SrHCl (P4/nmm): calculated and measured properties

Lattice constant c. Calculations give 6.871 Å with PBEsol, 7.024 Å with PBE and 6.912 Å with PBE+D3(BJ). In the lab it is 6.961 Å (PbFCl type).

Lattice constant a. Calculations give 4.057 Å with PBEsol, 4.124 Å with PBE and 4.078 Å with PBE+D3(BJ). In the lab it is 4.092 Å (PbFCl type), 4.105 Å (powder, Guinier X-ray diffraction) and 4.1 Å (PbFCl type).

Volume. Calculations give 21.19 Å³/atom with RPBE, 19.23 Å³/atom with r²SCAN+rVV10, 19.58 Å³/atom with r²SCAN, 19.17 Å³/atom with optB86b-vdW, 18.99 Å³/atom with WC, 18.77 Å³/atom with PET-OMAD-S (machine-learned potential), 19.21 Å³/atom with r²SCAN+D3, 19.55 Å³/atom with rev-vdW-DF2, 19.68 Å³/atom with HSE06, 18.85 Å³/atom with PBEsol, 17.96 Å³/atom with LDA, 18.34 Å³/atom with PBEsol+D3, 19.16 Å³/atom with PBE+D3(BJ) and 19.91 Å³/atom with PBE. Experiment gives 19.55 Å³/atom (diffraction).